Computed values

When In5Al2As4Sb3 [Cm] is calculated with GW (G0W0@r2SCAN), the theoretical largest E_g near the Fermi energy is 0.459 eV and the theoretical highest occupied to lowest unoccupied eigenvalue gap is 0.459 eV.

When Sn-site Ga (next to 6 Nb and 6 Sn) in TiNbCSn [P-6m2] (1 in 8) is calculated with DFT (PBEsol), the electronic density of states near the Fermi level (within about 0.4 eV) is 0.487 states/eV per atom.

We ran SOGGA on a (11-20)-oriented surface of AuInSb [P3m1] (6.1 Å film) and found that its electronic density of states near the Fermi level (within about 0.2 eV) is 0.365 states/eV per atom.

When La2Ir2Cu [Immm] is calculated with DFT (r2SCAN), the electronic density of states near the Fermi level (within about 0.2 eV) is 0.564 states/eV per atom.

When As2S3 [C2/m] is calculated with rev-vdW-DF2, the ΔH_f is -0.22 eV per atom. Experiment gives As2S3 (α, orpiment, P21/c) a formation enthalpy of -85.8 kJ/mol (298.15 K).

When the (100) surface of CdZnO2 [Pna21] (8.8 Å film) is calculated with hybrid DFT (HSE06), the CBM depth below vacuum is 4.38 eV.

When S-site P (site 2 of 4) in Hf2S2SeTe [P1] (1 in 8) is calculated with r2SCAN+D3(BJ), the unit-cell edge length a is 3.707 Å, the unit-cell edge length b is 6.474 Å, the lattice parameter c is 12.91 Å, the mean distance between the dopant and its 3 nearest neighbours is 2.548 Å and the volumetric strain based on volume per atom is -2.339 %.

When the (11-20) surface of MgScCu2Ga2 [P-3m1] (8.5 Å film) is calculated with DFT (r2SCAN), the mean nearest-neighbor separation is 2.562 Å, the z_max − z_min of the slab's atomic positions is 6.488 Å and the min. internuclear distance is 2.438 Å.

When a (11-20)-oriented surface of FrKCl2 [R-3m] (7.0 Å film) is calculated with hybrid DFT (HSE06), the CBM depth below vacuum is 1.33 eV.

We ran DFT (r2SCAN) on a neutral Ge vacancy defect in Li2MgGeTe4 [I-4] (32-atom cell) and found that its average outward movement of the atoms coordinating the defect site is -0.372 Å and its maximum host-atom displacement is 0.990 Å.

We ran SevenNet-0 (machine-learned potential) on a (11-20)-oriented surface of Pt2PdTe6 [P-31m] (10.5 Å film) (remark: doubtful: the cell, or its vacuum, may be too small for this result) and found that its surface energy γ is 0.18 J m-2.

When a neutral N vacancy defect (next to 4 Ga) in In2Ga4N5As [P3] (36-atom cell) is calculated with DFT (r2SCAN) (remark: doubtful), the total magnetization of the cell is 0.481 μB and the largest local magnetic moment (spin contribution) is 0.020 μB.

When a free-standing 2D crystal of TiNiSnS3 [P21/m] (3 layers) is calculated with r2SCAN+rVV10, the E_vac − E_F is 4.02 eV.

We ran DFT (PBEsol) on neutral interstitial Ir in Y2IrRh3Ge4 [P-4m2] (30-atom cell) and found that its electronic density of states near the Fermi level (within about 0.4 eV) is 0.421 states/eV per atom.

When a neutral B vacancy (site 1 of 2) in ErAl3B4O12 [R32] (40-atom cell, from the pure elements) is calculated with DFT (r2SCAN), the ΔE_f is 11.67 eV.

When Ti3NbCo8Al4 [Pm-3m] is calculated with AM05 (remark: doubtful: it includes the strain energy of another functional's geometry), the ΔH_f is -0.55 eV per atom.

We ran DFT (r2SCAN) on Sc4PdIn3 [P4/mmm] and found that its electronic density of states near the Fermi level (within about 0.4 eV) is 0.700 states/eV per atom.

When the (010) surface of CsTlTeSe2 [C2/m] (8.1 Å film) is calculated with HISS (remark: doubtful: it includes the strain energy of another functional's geometry), the surface energy γ is 0.24 J m-2.

We ran mBEEF on MnPtCuAl [F-43m] and found that its electronic density of states near the Fermi level (within about 0.2 eV) is 0.369 states/eV per atom, its mean Fermi speed is 7.806 10⁵ m/s, its spin polarization ratio near the Fermi energy is -18.04 % and its largest local magnetic moment (spin contribution) is 3.900 μB.

When C-site N (next to 6 Ti) in ZrTi3C2 [P-3m1] (1 in 12) is calculated with DFT (r2SCAN), the ΔE_sub is -2.00 eV.

We ran hybrid DFT (HSE06) on Pt-site Pd in NaPt3O4 [Pm-3n] (1 in 12) (remark: doubtful: it includes the strain energy of another functional's geometry) and found that its ΔE_sub is 0.09 eV.

When the (100) surface of MgZn2S3 [Cmc21] (17.4 Å film) is calculated with hybrid DFT (HSE06), the theoretical lowest direct band-gap energy E_dir is 3.928 eV.

We ran N12-SX on the (100) surface of Li2RaGeSe4 [I-42m] (7.0 Å film) and found that its theoretical band gap E_g is 3.09 eV.

We ran hybrid DFT (HSE06) on Si-site Sn in Pd4Si [Fdd2] (1 in 6) (remark: doubtful: the cell isn't fully relaxed) and found that its electronic density of states near the Fermi level (within about 0.4 eV) is 0.326 states/eV per atom.

We ran DFT (r2SCAN) on Mg6ZnAl [P3m1] and found that its electronic density of states near the Fermi level (within about 0.4 eV) is 0.365 states/eV per atom.

We ran PET-OMat-S (machine-learned potential) on Mn3Ge [Pm-3n] and found that its bulk modulus B is 157 GPa. When Mn3Ge (hexagonal kagome, antiferromagnetic, P63/mmc) is measured, the bulk modulus is 65.9 GPa (single crystal, 300 K, resonant ultrasound spectroscopy).

We ran rVV10 on a neutral Cl vacancy defect in CoTcCl6 [P-31m] (24-atom cell) and found that its theoretical largest E_g near the Fermi energy is 0.300 eV and its theoretical highest occupied to lowest unoccupied eigenvalue gap is 0.030 eV.

We ran DFT-LDA on ScAu2AgGa2 [P-3m1] and found that its electronic density of states near the Fermi level (within about 0.2 eV) is 0.488 states/eV per atom.

When a (001)-oriented surface of PaCl4 [I41/amd] (11.2 Å film) is calculated with HISS, the theoretical band gap E_g is 3.52 eV.

When Ti-site Hf in C15 TiCo2 [Fd-3m] (1 in 8) is calculated with DFT (r2SCAN), the unit-cell edge length a is 6.607 Å, the mean distance between the dopant and its 16 nearest neighbours is 2.805 Å and the volumetric strain based on volume per atom is 1.338 %.

When a neutral O vacancy defect (site 2 of 2) in SrCaCr2O8 [I-4m2] (36-atom cell) is calculated with DFT (r2SCAN), the total magnetization of the cell is 2 μB and the largest local magnetic moment (spin contribution) is 1.392 μB.

When a (11-20)-oriented surface of Pb4SSe2Te [R3m] (4.3 Å film) is calculated with hybrid DFT (HSE06), the CBM depth below vacuum is 3.05 eV.